| compound | space group | case | functional | remark | result | observed |
|---|---|---|---|---|---|---|
| Ni3Sn-type lanthanum trialuminide | P6₃/mmc | - | r2SCAN+D3(BJ) | doubtful: it includes the strain energy of another functional's geometry | ΔE_f -0.48 eV/atom | formation enthalpy -176 kJ/mol (powder, direct calorimetry) |
| WSeTe | P6₃mc | neutral Cuᵢ, 24-atom cell | rVV10 | - | maximum host-atom displacement 0.138 angstrom | - |
| GdSc₂InO₆ (gadolinium scandium indium oxide) | P-3m1 | - | r2SCAN meta-GGA | - | largest atomic spin magnetic moment 6.794 Bohr magnetons | - |
| SnSi2O6 | C222 | - | PBE0 | - | calculated band gap 5.89 eV | - |
| Mo₄Cr₄CN₇ | P3m1 | - | GGA-PBEsol | doubtful | mean density of states in a window of roughly ±0.4 eV centred on E_F 0.577 states/eV per atom | - |
| FePd (iron palladium) | R-3m | (10-10) surface, 6.2 Å film | GGA-PBEsol | - | net spin moment 1.65 μB per atom | - |
| AlBP₂ | P3m1 | neutral V_B (site 2 of 3), 48-atom cell | r2SCAN meta-GGA | - | calculated E_LUMO − E_HOMO 0.000 eV | - |
| Sc₂GaN₃ (scandium gallium nitride) | P-3m1 | (10-10) surface, 8.1 Å film | PET-OMAD-S (machine-learned potential) | - | surface energy per unit area 2.80 J/m^2 | - |
| hcp elemental ruthenium | - | (10-10) surface, 14.1 Å film | EAM (force field) | - | surface energy per unit area 2.93 J/m^2 | - |
| rutile (titanium(IV) oxide) | - | (001) surface, 8.9 Å film | HSE06 hybrid DFT | - | CBM depth below vacuum 3.37 eV | TiO2 (rutile, P42/mnm): electron affinity 3.9 eV (approximate) |
| CuBiTeSe | Pmc21 | (010) surface, 8.7 Å film | PBE+D3 | - | calculated minimum direct band gap 0.398 eV | - |
| ScInN₂ (scandium indium nitride) | - | thin film exposing the (010) face, about 8 Å thick ({110} on the underlying cubic axes) | GGA-PBE | doubtful | electron work function 4.22 eV | - |
| TaMo4 | Fmmm | - | DFT-LDA | - | volume 15.5 Å3/atom | - |
| YSc₂InN₄ (yttrium scandium indium nitride) | R3m | neutral V_Sc (site 1 of 2), 32-atom cell | GGA-PBEsol | doubtful | total magnetic moment per cell 0.239 Bohr magnetons; largest atomic spin magnetic moment 0.036 Bohr magnetons | - |
| γ-copper monobromide | - | - | PET-OMAD-S (machine-learned potential) | - | ΔE_f -0.31 eV/atom | formation enthalpy -106 kJ/mol, or -0.547 eV per atom (at 298 K, by solution calorimetry) |
| PbGeCTe | P3m1 | - | GGA-PBE | - | calculated band gap 0.00 eV | - |
| fcc copper | - | neutral Hᵢ, 27-atom cell, from the pure elements | SCAN | doubtful: it includes the strain energy of another functional's geometry | energy of formation 0.40 eV | - |
| Ge5Si4C3 | Cm | - | GGA-PBE | - | a-axis length 13.46 angstrom; lattice parameter b 3.523 angstrom; unit-cell parameter c 8.600 angstrom; mass density 4.344 g/cm3; average nearest-neighbor distance 2.009 angstrom; conventional unit cell angle β 106.4 ° | - |
| Al3InO6 | R3 | neutral Al interstitial, 40-atom cell | GGA-PBE | doubtful | total magnetic moment per cell 0.330 Bohr magnetons; largest atomic spin magnetic moment 0.039 Bohr magnetons | - |
| intermetallic Fe₅Ni | Cmmm | (010) surface, 7.8 Å film | GGA-PBEsol | - | surface energy per unit area 2.75 J/m^2 | - |
| B4 magnesium monoxide | - | (10-10) surface, 11.5 Å film | GGA-PBE | - | CBM depth below vacuum 2.61 eV | MgO (Fm-3m): electron affinity 1 eV |
| MoGeSi | I4mm | (110) surface, 9.3 Å film | MACE-MPA-0 (machine-learned potential) | - | surface energy per unit area 1.55 J/m^2 | - |
| GaAlO₃ (gallium aluminum oxide) | R32 | - | GGA-PBE | - | a-axis length 4.941 angstrom; unit-cell parameter c 13.37 angstrom | - |
| In₄Ga₂P₃As₃ | Cm | - | GGA-PBE | - | a-axis length 21.81 angstrom; lattice parameter b 4.190 angstrom; unit-cell parameter c 7.255 angstrom; mass density 4.866 g/cm3; average nearest-neighbor distance 2.510 angstrom; conventional unit cell angle β 109.4 ° | - |
| Hf3TiN4 | Pm-3m | C substituting for N (next to 4 Hf and 2 Ti), 1 in 16 | LAK | - | mean density of states in a window of roughly ±0.4 eV centred on E_F 0.350 states/eV per atom | - |
| FeCo2 | P-3m1 | (11-20) surface, 6.2 Å film | PET-OMat-S (machine-learned potential) | - | surface energy per unit area 2.47 J/m^2 | - |
| Se | P3121 | Sb substituting for Se, 1 in 27 | r2SCAN+D3(BJ) | - | calculated E_LUMO − E_HOMO 0.000 eV | - |
| MnS (manganous sulfide) | R-3m | Bi_Mn, 1 in 14 | GGA-PBE | - | a-axis length 3.680 angstrom; unit-cell parameter c 8.942 angstrom; ⟨d_NN⟩ (dopant site, 6-fold coordination) 2.768 angstrom; change in average atomic volume 3.271 % | - |
| Mo₂SSe₂Te | P3m1 | neutral V_Se (site 2 of 2), 24-atom cell | PBE0 | - | calculated E_LUMO − E_HOMO 0.000 eV | - |
| HfZr₂Ti₂N₅ (hafnium zirconium titanium nitride) | Cm | - | r2SCAN meta-GGA | - | mean density of states in a window of roughly ±0.4 eV centred on E_F 0.366 states/eV per atom | - |
| In₂SbBi | - | thin film exposing the (11-20) face, about 7 Å thick ({110} on the underlying cubic axes), with P for the outermost Bi | DFT-LDA | - | E_vac − E_VBM 5.03 eV | - |
| CuPt-ordered In₂PAs | - | (11-20) surface, 6.3 Å film | r2SCAN meta-GGA | - | average nearest-neighbor distance 2.562 angstrom; film thickness (nucleus to nucleus) 4.832 angstrom; minimum interatomic distance 2.516 angstrom | - |